SevenNet-l3i5 (machine-learned potential) predicts that GaInSc2O6 (space group R3, No. 146) (remark: without LO-TO splitting) has a highest Γ-point phonon frequency of 612 cm^-1.
PBEsol gives Zn5Ca (space group P6/mmm, No. 191) an electronic density of states near the Fermi level (within about 0.2 eV) of 0.335 states/eV per atom.
PBEsol gives Ta3Se8 (space group R-3, No. 148) an electronic density of states near the Fermi level (within about 0.4 eV) of 0.476 states/eV per atom.
PBE+D3(BJ) predicts that PtS2 (space group P63mc) (remark: doubtful) has an ε_s of 16.9.
PBE predicts that TaGaCs4Cl12 (space group R-3m, No. 166) (remark: doubtful: it includes the strain energy of another functional's geometry) has an enthalpy of formation of -1.67 eV/atom.
PBE gives Ag3CuIn2Sn2 (space group Pm) (+1.6% biaxial strain in the (100) plane) an electronic density of states near the Fermi level (within about 0.2 eV) of 0.389 states/eV per atom and an average in-plane normal stress (+ tensile, − compressive) of 0.795 GPa.
HSE06@PBE predicts that InGaO3 (space group R3c, No. 161) has a theoretical minimum direct band gap of 3.032 eV. Measurements on InGaO3 (β-Ga2O3 type, C2/m) find a band gap of 3.3 eV (approximate).
PBE gives Os (space group P63/mmc, No. 194) (+2% (11-20) biaxial strain) a volume of 14.7 Å³/atom. Measurements on unstrained Os (P63/mmc) find a volume of 13.99 Å³/atom (diffraction).
PET-OMAD-S (machine-learned potential) gives ZnBa2TeO6 (space group Fm-3m, No. 225) a volume of 13.7 Å³/atom.
PBE predicts that TaTi2NbSi4 (space group Pmmm, No. 47) (at a pressure of 16 GPa) has a volume of 14.0 Å³/atom.
r2SCAN+D3(BJ) gives InGa3Se4 (space group P3m1) (remark: doubtful: it includes the strain energy of another functional's geometry) an enthalpy of formation of -0.65 eV/atom.
PBEsol gives GaAl2AsSb2 (space group Cm) (remark: doubtful) an ε_s of 14.5.